{"compound": "cubic perovskite CsPbF3", "method": "PET-MAD-S 1.6+D3(BJ) (machine-learned potential)", "V/N [Å³ per atom]": 22.3, "experiment": "volume 22.12 Å³/atom (diffraction)"}